We ran MACE-MPA-0 (machine-learned potential) on Ba2CaPbO [P4/mmm] and found that its volume per atom is 30.9 Å3/atom.

We ran PET-OMAD-S+D3(BJ) (machine-learned potential) on TeSeO6 [C2, no. 5] and found that its volume per atom is 12.9 Å3/atom.

We ran PBE on Al2GaB3P6 [Cm, no. 8] and found that its volume per atom is 16.2 Å3/atom.

When NiBr2 (R-3m) is measured, the volume is 24.21 Å³/atom (diffraction). When NiBr2 [R-3m, no. 166] is calculated with r²SCAN+rVV10, the volume per atom is 23.4 Å3/atom.

We ran MACE-MPA-0 (machine-learned potential) on La3YTa2Nb2O16 [C2, no. 5] and found that its volume per atom is 13.8 Å3/atom.

When CaAlGa3O7 [P1, no. 1] is calculated with PBE, the volume per atom is 13.7 Å3/atom.

When TaMoSe4 [Cm, no. 8] is calculated with PBE+D3(BJ), the volume per atom is 20.2 Å3/atom.

When W2MoSiGe5 [C2, no. 5] is calculated with SevenNet-0 (machine-learned potential), the volume per atom is 15.1 Å3/atom.

In experiments on MoO3 (Pnma), the volume is 12.68 Å³/atom (293 K, diffraction). We ran PET-OMat-S (machine-learned potential) on MoO3 [P4/nmm, no. 129] and found that its volume per atom is 14.6 Å3/atom.

We ran SevenNet-0+D3(BJ) (machine-learned potential) on CsRb3H4 [Pm-3m, no. 221] and found that its volume per atom is 28.2 Å3/atom.

We ran PET-OMat-S (machine-learned potential) on Cs3K9Zn2Se8 [Cm, no. 8] and found that its volume per atom is 35.6 Å3/atom.

When Rb2BrI [P4/mmm, no. 123] is calculated with PBEsol, the volume per atom is 44.6 Å3/atom.

When Hf4Zr3IrSi8 [Pm, no. 6] is calculated with r2SCAN, the volume per atom is 16.7 Å3/atom.

We ran PBEsol on Cs2Sn4Cl5Br5 [Cm] and found that its volume per atom is 30.8 Å3/atom.

When ilmenite-type ZnGeO3 [R-3, no. 148] is calculated with MACE-MPA-0 (machine-learned potential), the volume per atom is 10.3 Å3/atom.

We ran PBE+SOC on SnSi2Ge [P3m1] and found that its volume per atom is 25.1 Å3/atom.

In experiments on Mo (Im-3m), the volume is 15.57 Å³/atom (diffraction). We ran PET-MAD-S 1.6 (machine-learned potential) on Mo and found that its volume per atom is 15.8 Å3/atom.

When Pt2GeSi [Pmma, no. 51] is calculated with PET-OMAD-S (machine-learned potential), the volume per atom is 15.1 Å3/atom.

When ScGeSbTe4 [F222, no. 22] is calculated with PBEsol, the volume per atom is 29.4 Å3/atom.

When ScInAl2Zn2O8 [Pm, no. 6] is calculated with PBE, the volume per atom is 11.4 Å3/atom.

Experiment gives SrSnO3 (Pnma) a volume of 13.13 Å³/atom (diffraction). When cubic SrSnO3 [Pm-3m] is calculated with rigid-ion Morse (force field), the volume per atom is 13.5 Å3/atom.

We ran PBE on TiNbC2 [R-3m, no. 166] and found that its volume per atom is 10.7 Å3/atom.

We ran PBE on TiSiO4 [Cmmm, no. 65] and found that its volume per atom is 9.4 Å3/atom.

Experiment gives CdGeP2 (I-42d) a volume of 22.15 Å³/atom (diffraction). We ran r2SCAN on CdGeP2 chalcopyrite and found that its volume per atom is 22.5 Å3/atom.